crystal  space group  case  experimental value  theory  remark  result
rhombohedral C1 Si3  R3m  -2% uniaxial strain along [0001]  -  GFN1-xTB (tight binding)  doubtful: it relaxed to a cell whose proportions differ from the given one's by over 8%  cell volume per atom 16.1 A^3/atom
tetragonal Ge3 Si2 Sn1  I-4m2  -  -  LDA  doubtful: the gap is so narrow that the bands may be inverted  harmonic mean of the directional hole effective masses 0.110 m_0
monoclinic Pd1 S1 Se1  P2_1/c  -  Pd1 S1 Se1 (PdS2 type): band gap = 0.65 eV  r2SCAN+rVV10  -  calculated electronic band gap 0.17 eV
hexagonal Mo1 N6 V5  P-6m2  -  -  PBEsol  -  calculated electronic band gap 0.00 eV
trigonal N3 Nb2 Ti1  P-3m1  -  -  PBEsol  -  ΔHf -1.44 eV/atom
Mg5Zn3S4Se4  Cm  on the lattice of Cd5Zn3S4Se4  -  PBEsol  -  average electron effective mass 0.18 m_0
tetragonal Ba1 Hf2 O6 Pb1  P4/mmm  -  -  SevenNet-0 (machine-learned potential)  -  ΔHf -3.00 eV/atom
monoclinic C6 Nb5 Zr1  C2/m  -  -  MACE-MPA-0 (machine-learned potential)  -  softest optical mode frequency at q = 0 (negative if unstable) 135.6 1/cm
1T-HfSe2  P-3m1  -3% biaxial strain in the (0001) plane  -  PET-OMat-S+D3(BJ) (machine-learned potential)  -  cell volume per atom 23.2 A^3/atom
NaMgAs  P4/nmm  -2.4% biaxial strain in the (001) plane  -  PBE  without LO-TO splitting  highest-frequency Γ mode without LO–TO splitting 316 1/cm
wurtzite InN  P63mc  -  InN (F-43m): highest zone-centre phonon = 457 cm⁻¹ (film, Raman scattering)  MACE-MPA-0 (machine-learned potential)  without LO-TO splitting  highest-frequency Γ mode without LO–TO splitting 550 1/cm
cubic AgTaO3  -  -  -  GW (G₀W₀@PBE)  -  calculated smallest direct gap 3.561 eV